DFT results

Calculations on tetragonal vanadyl molybdate (P4/n, no. 85) with optB86b-vdW yield a volume of 13.3 Å³/atom. Experiment gives VMoO5 (P4/n) a volume of 13.30 Å³/atom (diffraction).
Calculations on B20 RuGe (P213) with r2SCAN+D4 yield a volume of 14.2 Å³/atom.
Calculations on triclinic tungsten(VI) oxytetrafluoride (P-1, no. 2) with vdW-DF2 yield a volume of 15.1 Å³/atom. Experiment gives WOF4 (C2/m) a volume of 14.86 Å³/atom (diffraction).
Calculations on hexagonal AsBrHg3S4 (P63mc, no. 186) with BEEF-vdW yield a volume of 28.5 Å³/atom.
With HSE06, we obtain for tetragonal CeCoIn5 (P4/mmm, no. 123) a volume of 23.9 Å³/atom. In experiments on CeCoIn5 (P4/mmm), the volume is 22.80 Å³/atom (diffraction).
With LAK, we obtain for chalcopyrite lithium indium ditelluride (I-42d, no. 122) a volume of 35.1 Å³/atom.
With r2SCAN, we obtain for SiS2-type beryllium dichloride a volume of 23.8 Å³/atom. When it is measured, the volume is 22.58 Å³/atom (diffraction).
Calculations on natisite-type GeLi2O5Ti with PBE yield a volume of 11.2 Å³/atom.